DFT results

Crystal, Symmetry, measured, Method, Remark, Result
monoclinic TiDyO3Cl, C2/m, -, HSE06 hybrid DFT, 4f levels left out, calculated min. direct gap 4.95 eV; calculated electronic band gap Eg with SOC included 4.91 eV
BaIn2F8, C2/m, -, HSE06 hybrid DFT, -, calculated min. direct gap 6.13 eV
orthorhombic ZrLu2CaN4, Cmmm, -, HSE06 hybrid DFT, -, calculated min. direct gap 1.11 eV; calculated electronic band gap Eg with SOC included 0.99 eV
NdP3O9, C2221, -, HSE06 hybrid DFT, 4f levels left out, calculated min. direct gap 7.51 eV
rhombohedral ordered Hg0.5Cd0.5Se0.5S0.5, R3m, -, HSE06+D3, -, calculated min. direct gap 0.74 eV; calculated electronic band gap Eg with SOC included 0.63 eV; mass density 6.70 g/cm3; signed distance to the hull of all other phases (positive above) 23 meV per atom
orthorhombic WCaSr2O6, Pmmn, "WCaSr2O6 (P21/c): optical gap 3.6 eV (at room temperature, from the onset of optical absorption)", HSE06 hybrid DFT, -, calculated min. direct gap 4.34 eV
monoclinic ZnAg2SiO4, Pc, -, HSE06 hybrid DFT, -, calculated min. direct gap 2.33 eV
Ba2SiS4, Pnma, -, HSE06 hybrid DFT, -, calculated min. direct gap 4.10 eV; calculated electronic band gap Eg with SOC included 4.10 eV
trigonal TmLiTe2, P-3m1, -, HSE06 hybrid DFT, 4f levels left out, calculated min. direct gap 2.60 eV; calculated electronic band gap Eg with SOC included 1.30 eV
monoclinic Sr4LaO10B3, Cm, -, HSE06 hybrid DFT, -, calculated min. direct gap 5.72 eV
cubic NbCsN2, Fd-3m, -, HSE06 hybrid DFT, -, calculated min. direct gap 2.57 eV; calculated electronic band gap Eg with SOC included 2.56 eV
orthorhombic ZnCd2S3, Cmc21, -, r²SCAN+rVV10, -, calculated min. direct gap 1.88 eV
NaLiTe, Pnma, -, HSE06+D3, -, calculated min. direct gap 3.62 eV; calculated electronic band gap Eg with SOC included 3.21 eV; mass density 3.96 g/cm3; signed distance to the hull of all other phases (positive above) -54 meV per atom
rhombohedral potassium metaantimonate, R-3, -, HSE06 hybrid DFT, -, calculated min. direct gap 4.91 eV; mass density 4.49 g/cm3; signed distance to the hull of all other phases (positive above) -82 meV per atom
rhombohedral VY3O6, R-3, -, r²SCAN+U, -, calculated min. direct gap 1.57 eV; calculated electronic band gap Eg with SOC included 1.55 eV
CaAl2O4, P21/m, CaAl2O4 (orthorhombic): density 2.98 g/cm³ (single crystal), HSE06 hybrid DFT, -, calculated min. direct gap 6.92 eV; mass density 3.64 g/cm3; signed distance to the hull of all other phases (positive above) 0 meV per atom
Ca3Ga2Ge3O12, Ia-3d, -, HSE06 hybrid DFT, -, calculated min. direct gap 5.12 eV; calculated electronic band gap Eg with SOC included 5.12 eV
monoclinic Bi3Ca2Ba2, C2/m, -, HSE06 hybrid DFT, -, calculated min. direct gap 0.97 eV; calculated electronic band gap Eg with SOC included 0.59 eV
monoclinic strontium dialuminate, C2/c, "SrAl4O7 (C2/c): optical gap 5.11 eV (powder, doped with 15% Dy3+, combustion synthesis, UV absorption)", HSE06 hybrid DFT, -, calculated min. direct gap 5.55 eV; calculated electronic band gap Eg with SOC included 5.55 eV
GeSiSe4, I-4, -, HSE06 hybrid DFT, -, calculated min. direct gap 2.87 eV; calculated electronic band gap Eg with SOC included 2.42 eV
rhombohedral ZrPdF6, R-3, -, HSE06 hybrid DFT, -, calculated min. direct gap 4.40 eV
tetragonal InCu2BSe4, I-4, -, HSE06 hybrid DFT, -, calculated min. direct gap 1.76 eV; calculated electronic band gap Eg with SOC included 1.67 eV
rhombohedral ZrMgN2, R-3m, -, HSE06 hybrid DFT, -, calculated min. direct gap 3.18 eV; calculated electronic band gap Eg with SOC included 2.02 eV
orthorhombic K2P3, Fmmm, -, HSE06 hybrid DFT, -, calculated min. direct gap 1.27 eV
tetragonal Zn3Rb4F10, I4/mmm, -, HSE06 hybrid DFT, -, calculated min. direct gap 7.82 eV
orthorhombic MgCa3Te4, Cmmm, -, HSE06 hybrid DFT, -, calculated min. direct gap 2.45 eV
tetragonal Ga2SiSe, I-42d, -, HSE06+D3, -, calculated min. direct gap 2.00 eV; calculated electronic band gap Eg with SOC included 1.72 eV; mass density 4.56 g/cm3; signed distance to the hull of all other phases (positive above) 54 meV per atom
tetragonal ordered Mg0.25Cd0.5Zn0.25Se, I-4, -, r²SCANh, -, calculated min. direct gap 2.29 eV; mass density 4.94 g/cm3; signed distance to the hull of all other phases (positive above) 8 meV per atom
tetragonal AlHg2CuSe4, I-42m, -, HSE06 hybrid DFT, -, calculated min. direct gap 0.87 eV; calculated electronic band gap Eg with SOC included 0.78 eV
rhombohedral In4HgAs4Se, R3m, -, HSE06+D3, -, calculated min. direct gap 0.44 eV; calculated electronic band gap Eg with SOC included 0.30 eV; mass density 6.27 g/cm3; signed distance to the hull of all other phases (positive above) 8 meV per atom
triclinic ordered Zr0.875Ti0.125P2O7, P-1, -, PBE0, -, calculated min. direct gap 5.70 eV; mass density 2.91 g/cm3; signed distance to the hull of all other phases (positive above) 10 meV per atom
BaBiO(BO3), Pnma, -, HSE06 hybrid DFT, -, calculated min. direct gap 5.11 eV; calculated electronic band gap Eg with SOC included 4.73 eV